Computed values

Crystal	Symmetry	Theory	Remark	Static dielectric constant	experiment
Bi4Si3O12	I-43d	revPBE+D3	-	17	static permittivity 13.3 (ceramic, at 15 GHz, tape sintered at 900 C)
BeTe	F-43m	DFT (PBE)	-	9	-
zincblende BP	F-43m	r2SCAN+D4	-	9	static permittivity 11 (cubic, 298 K)
gahnite (Al2ZnO4)	-	RPBE	-	10	static permittivity 8.5 (microwave dielectric measurement)
inverse perovskite BaLiF3	-	BLYP	-	21	static permittivity 11.71 (cubic)
olivine-type Al2BeO4	-	r2SCAN+D3	-	9	static permittivity 8.93 (chrysoberyl)
tetragonal GaAgS2	-	RPBE	-	11	static permittivity 8.37 (chalcopyrite)
orthorhombic CuGeO3	Pmma	BLYP	it relaxed far from the starting structure	6	-
tetragonal scheelite VBiO4	-	HSE06+D3	-	72	VBiO4 (monoclinic scheelite): static permittivity 68 (ceramic, at microwave frequency)
AlNa3F6	P21/c	r2SCAN+D3	-	6	static permittivity 6 (bulk value)
rhombohedral Bi2Te3	-	r2SCAN meta-GGA	-	74	static permittivity 360 (in the basal plane, 298 K, free-carrier (Drude) part separated, infrared reflectance oscillator fit)
Ga2SrO4	P21/c	r2SCAN+D3	-	10	static permittivity 9.2 (ceramic, microwave frequency, sintered at 1275 C)
LiMgVO4	Cmcm	DFT (PBEsol)	-	9	static permittivity 9.1 (microwave dielectric measurement)
alpha-CuN3	-	B3LYP	-	3	static permittivity 9.3